How well do first-principles methods describe Ba3Lu4O9 (R3)?

Lattice constant c
- calculated, HSE06 hybrid DFT: 24.99 Å
- calculated, r2SCAN meta-GGA: 24.87 Å
- measured: 24.753 Å

Band gap
- calculated, vdW-DF2: 3.46 eV
- calculated, DD-r²SCANH with spin-orbit coupling: 6.02 eV
- calculated, DFT (PBEsol): 3.42 eV
- calculated, DFT (PBE): 3.45 eV
- calculated, v2-sregTM: 3.36 eV
- calculated, GW (G0W0 from r²SCAN): 5.47 eV
- calculated, rVV10: 3.21 eV
- calculated, r²SCAN+D3(BJ)-ATM: 3.95 eV
- calculated, DFT-LDA: 3.28 eV
- calculated, HSE06 hybrid DFT: 5.00 eV
- calculated, optB88-vdW: 3.58 eV
- calculated, r2SCAN meta-GGA: 3.95 eV
- calculated, optB86b-vdW: 3.42 eV
- calculated, TASK: 5.46 eV
- measured: 5.64 eV (powder, diffuse reflectance)

Lattice constant a
- calculated, HSE06 hybrid DFT: 6.014 Å
- calculated, r2SCAN meta-GGA: 5.999 Å
- measured: 6.03 Å (diffraction)